Computed values

At the DFT-r2SCAN level, Nb2Ga (space group P42/mnm) shows a bare intraband plasma frequency ħω_p of 2.28 eV, a lowest plasmon energy ħω_pl of 19.42 eV, a plasmonic quality factor −ε_1/ε_2 at 633 nm of 0.20, a solar absorptance at zero transmittance of 37 %, a daylight transmittance of a 10 nm film of 19 % and a hyperbolic window width of 0.00 eV.
According to DFT-r2SCAN, cubic BiSc7 (space group Fm-3m, No. 225) has a bare intraband plasma frequency ħω_p of 2.36 eV, a lowest plasmon energy ħω_pl of 13.50 eV, a plasmonic quality factor −ε_1/ε_2 at 633 nm of 0.24, a solar absorptance at zero transmittance of 43 %, a daylight transmittance of a 10 nm film of 30 % and an average interband ε₂ between 800 and 2500 nm of 37.
At the DFT-r2SCAN level, hexagonal Al3Ni2Tm (space group P6/mmm, No. 191) shows a bare intraband plasma frequency ħω_p of 4.17 eV, a smallest principal value of unscreened ħω_p of 3.75 eV, a lowest plasmon energy ħω_pl of 15.89 eV, a plasmonic quality factor −ε_1/ε_2 at 633 nm of 0.04, a solar absorptance at zero transmittance of 39 % and a daylight transmittance of a 10 nm film of 32 %.
At the DFT-r2SCAN level, orthorhombic ZnPtPdCa2 (space group Imm2, No. 44) shows a bare intraband plasma frequency ħω_p of 5.12 eV, a smallest principal value of unscreened ħω_p of 4.36 eV, a lowest plasmon energy ħω_pl of 8.81 eV, a plasmonic quality factor −ε_1/ε_2 at 633 nm of 0.23, a solar absorptance at zero transmittance of 42 % and a daylight transmittance of a 10 nm film of 42 %.
At the DFT-r2SCAN level, YPd4In2Al (space group R-3m) shows a bare intraband plasma frequency ħω_p of 5.92 eV, a smallest principal value of unscreened ħω_p of 5.40 eV, a lowest plasmon energy ħω_pl of 2.25 eV, a width of the transparent window on the high-energy side of the plasmon of 0.00 eV, a plasmonic quality factor −ε_1/ε_2 at 633 nm of 0.99 and a solar absorptance at zero transmittance of 34 %.
At the r2SCAN+rVV10 level, tetragonal Ca2Ge2Bi (space group P4/mbm, No. 127) shows a bare intraband plasma frequency ħω_p of 3.84 eV, a smallest principal value of unscreened ħω_p of 3.57 eV, a lowest plasmon energy ħω_pl of 14.30 eV, a plasmonic quality factor −ε_1/ε_2 at 633 nm of 0.04, a solar absorptance at zero transmittance of 45 % and a daylight transmittance of a 10 nm film of 19 %.
According to DFT-r2SCAN, tetragonal AlGa2Y (space group P4/mmm, No. 123) has a bare intraband plasma frequency ħω_p of 6.71 eV, a lowest plasmon energy ħω_pl of 14.48 eV, a plasmonic quality factor −ε_1/ε_2 at 633 nm of 0.18, a solar absorptance at zero transmittance of 32 %, a daylight transmittance of a 10 nm film of 11 % and a hyperbolic window width of 0.00 eV.
At the DFT-r2SCAN level, CeV2Al20 (space group Fd-3m) shows a bare intraband plasma frequency ħω_p of 2.75 eV, a lowest plasmon energy ħω_pl of 16.26 eV, a plasmonic quality factor −ε_1/ε_2 at 633 nm of 0.58, a solar absorptance at zero transmittance of 29 %, a daylight transmittance of a 10 nm film of 17 % and an average interband ε₂ between 800 and 2500 nm of 87.
At the DFT-r2SCAN level, orthorhombic Ni6Zr5Mg (space group Immm, No. 71) shows a bare intraband plasma frequency ħω_p of 3.22 eV, a smallest principal value of unscreened ħω_p of 2.70 eV, a lowest plasmon energy ħω_pl of 13.97 eV, a solar absorptance at zero transmittance of 43 %, a daylight transmittance of a 10 nm film of 28 % and a hyperbolic window width of 0.00 eV.
According to DFT-r2SCAN, orthorhombic In2Ni4YCa (space group Pmm2, No. 25) has a bare intraband plasma frequency ħω_p of 3.81 eV, a smallest principal value of unscreened ħω_p of 3.63 eV, a lowest plasmon energy ħω_pl of 12.31 eV, a plasmonic quality factor −ε_1/ε_2 at 633 nm of 0.31, a solar absorptance at zero transmittance of 38 % and a daylight transmittance of a 10 nm film of 30 %.
According to DFT-r2SCAN, monoclinic Y5LaS6 (space group C2/m, No. 12) has a bare intraband plasma frequency ħω_p of 5.94 eV, a smallest principal value of unscreened ħω_p of 5.83 eV, a lowest plasmon energy ħω_pl of 3.01 eV, a width of the transparent window on the high-energy side of the plasmon of 0.00 eV, a plasmonic quality factor −ε_1/ε_2 at 633 nm of 3.2 and a solar absorptance at zero transmittance of 24 %.
At the DFT-r2SCAN level, orthorhombic AlPd9La2 (space group Cmmm, No. 65) shows a bare intraband plasma frequency ħω_p of 3.64 eV, a smallest principal value of unscreened ħω_p of 3.10 eV, a lowest plasmon energy ħω_pl of 9.45 eV, a plasmonic quality factor −ε_1/ε_2 at 633 nm of 0.21, a solar absorptance at zero transmittance of 40 % and a daylight transmittance of a 10 nm film of 23 %.
At the DFT-r2SCAN level, monoclinic PtNiLa2 (space group P21/m, No. 11) shows a bare intraband plasma frequency ħω_p of 4.78 eV, a smallest principal value of unscreened ħω_p of 3.96 eV, a lowest plasmon energy ħω_pl of 11.65 eV, a plasmonic quality factor −ε_1/ε_2 at 633 nm of 0.13, a solar absorptance at zero transmittance of 42 % and a daylight transmittance of a 10 nm film of 25 %.
At the DFT-r2SCAN level, orthorhombic TaBa2OS3 (space group Immm, No. 71) shows a bare intraband plasma frequency ħω_p of 2.62 eV, a smallest principal value of unscreened ħω_p of 0.58 eV, a lowest plasmon energy ħω_pl of 1.54 eV, an interband absorption edge of 1.13 eV, a width of the transparent window on the high-energy side of the plasmon of 0.80 eV and a solar absorptance at zero transmittance of 73 %.
At the DFT-r2SCAN level, orthorhombic ZnPt2Ba2 (space group Fdd2, No. 43) shows a bare intraband plasma frequency ħω_p of 2.43 eV, a smallest principal value of unscreened ħω_p of 2.05 eV, a lowest plasmon energy ħω_pl of 9.39 eV, a plasmonic quality factor −ε_1/ε_2 at 633 nm of 0.14, a solar absorptance at zero transmittance of 48 % and a daylight transmittance of a 10 nm film of 41 %.
At the DFT-r2SCAN level, tetragonal Ni2BaAs2 shows a bare intraband plasma frequency ħω_p of 4.54 eV, a smallest principal value of unscreened ħω_p of 2.68 eV, a lowest plasmon energy ħω_pl of 12.85 eV, a solar absorptance at zero transmittance of 49 %, a daylight transmittance of a 10 nm film of 48 % and a hyperbolic window width of 0.00 eV. Measurements on it find a plasma energy of 4.33 eV (roughly, in the basal plane, from the sum rule up to 7,500 cm⁻¹, at 300 K, by optical reflectance, on a single crystal).
According to DFT-r2SCAN, tetragonal Al5FeLa (space group P4/mmm, No. 123) has a bare intraband plasma frequency ħω_p of 2.68 eV, a smallest principal value of unscreened ħω_p of 2.61 eV, a lowest plasmon energy ħω_pl of 14.76 eV, a plasmonic quality factor −ε_1/ε_2 at 633 nm of 0.05, a solar absorptance at zero transmittance of 41 % and a daylight transmittance of a 10 nm film of 20 %.
At the DFT-r2SCAN level, tetragonal GaZn3Cu4Ca2 (space group P-4m2, No. 115) shows a bare intraband plasma frequency ħω_p of 5.79 eV, a smallest principal value of unscreened ħω_p of 4.75 eV, a lowest plasmon energy ħω_pl of 11.65 eV, a plasmonic quality factor −ε_1/ε_2 at 633 nm of 2.0, a solar absorptance at zero transmittance of 20 % and a daylight transmittance of a 10 nm film of 36 %.
According to DFT-r2SCAN, trigonal Sn2Ti4CN (space group P-3m1, No. 164) has a bare intraband plasma frequency ħω_p of 4.37 eV, a smallest principal value of unscreened ħω_p of 2.23 eV, a lowest plasmon energy ħω_pl of 15.87 eV, a solar absorptance at zero transmittance of 45 %, a daylight transmittance of a 10 nm film of 25 % and a hyperbolic window width of 0.00 eV.
According to r2SCAN+rVV10, tetragonal Bi4Pt3PdSr2 (space group P-4m2, No. 115) has a bare intraband plasma frequency ħω_p of 3.77 eV, a smallest principal value of unscreened ħω_p of 2.44 eV, a lowest plasmon energy ħω_pl of 11.12 eV, a plasmonic quality factor −ε_1/ε_2 at 633 nm of 0.24, a solar absorptance at zero transmittance of 44 % and a daylight transmittance of a 10 nm film of 40 %.
According to DFT-r2SCAN, LaNiAg (space group Cmcm) has a bare intraband plasma frequency ħω_p of 3.86 eV, a smallest principal value of unscreened ħω_p of 3.39 eV, a lowest plasmon energy ħω_pl of 10.52 eV, a plasmonic quality factor −ε_1/ε_2 at 633 nm of 0.09, a solar absorptance at zero transmittance of 43 % and a daylight transmittance of a 10 nm film of 26 %.
At the DFT-r2SCAN level, tetragonal ZnPt6Pd (space group P4/mmm, No. 123) shows a bare intraband plasma frequency ħω_p of 5.78 eV, a smallest principal value of unscreened ħω_p of 5.29 eV, a plasmonic quality factor −ε_1/ε_2 at 633 nm of 0.96, a solar absorptance at zero transmittance of 24 %, a daylight transmittance of a 10 nm film of 20 % and a hyperbolic window width of 0.00 eV.
At the DFT-r2SCAN level, trigonal Al2DySi2 (space group P-3m1, No. 164) shows a bare intraband plasma frequency ħω_p of 4.76 eV, a smallest principal value of unscreened ħω_p of 1.68 eV, a lowest plasmon energy ħω_pl of 15.65 eV, a solar absorptance at zero transmittance of 48 %, a daylight transmittance of a 10 nm film of 27 % and a hyperbolic window width of 0.61 eV.
At the DFT-r2SCAN level, orthorhombic GaSc2P (space group Cmcm, No. 63) shows a bare intraband plasma frequency ħω_p of 3.10 eV, a smallest principal value of unscreened ħω_p of 1.51 eV, a lowest plasmon energy ħω_pl of 16.17 eV, a solar absorptance at zero transmittance of 54 %, a daylight transmittance of a 10 nm film of 27 % and a hyperbolic window width of 0.43 eV.